Computed values

## BaSrRuNbO6 (F-43m), 1 + 1 superlattice
SevenNet-l3i5 (machine-learned potential) results
volume: 14 Å³ per atom

## BeCaHSb (P3m1)
PET-MAD-S 1.6 (machine-learned potential) results
volume: 17 Å³ per atom

## Ti₅V intermetallic (P6̄2m)
DFT-r2SCAN results
remark: doubtful: a missing or small moment may come from starting with too little spin, or none
volume: 17 Å³ per atom

## PdAu4 (Immm)
EAM (force field) results
volume: 17 Å³ per atom

## YTaIr₂Sb₂ (yttrium tantalum iridium antimonide) (Pmn2₁)
PET-MAD-S 1.6 (machine-learned potential) results
volume: 22 Å³ per atom

## HfZrO4 (P21), 4 + 4 superlattice
DFT-HSE06 results
volume: 11 Å³ per atom

## ordered Cd₀.₅Hg₀.₅Te (P4/mmm), (1,1) superlattice
PET-OMat-S (machine-learned potential) results
volume: 29 Å³ per atom

## B2 LiMg
WC results
volume: 20 Å³ per atom

## YScN₂ (yttrium scandium nitride) (P4/mmm), (1,1) superlattice
DFT-r2SCAN results
volume: 13 Å³ per atom

## AsBiLu₄Sb₂ (R3̄m), (1,1) superlattice
DFT-r2SCAN results
volume: 27 Å³ per atom

## YAgSi (yttrium silver silicide) (P6₃/mmc)
AM05 results
volume: 20 Å³ per atom

## barium titanium sulfide (Pm3̄m)
DFT-HSE06 results
volume: 22 Å³ per atom
experiment: BaTiS3 (P63/mmc): volume 22.92 Å³/atom (diffraction)

## ordered Na₀.₅Li₀.₅CaCl₃ (R3), (2,2) superlattice
DFT-PBEsol results
volume: 24 Å³ per atom

## LiLuPdGe (lithium lutetium palladium germanide) (F4̄3m)
DFT-r2SCAN results
volume: 16 Å³ per atom

## ZrIr₂Si (zirconium iridium silicide) (Cmcm)
PET-OMAD-S (machine-learned potential) results
volume: 15 Å³ per atom

## MnPtNi₂ intermetallic (I4̄m2)
SevenNet-0 (machine-learned potential) results
remark: not the ground state
volume: 13 Å³ per atom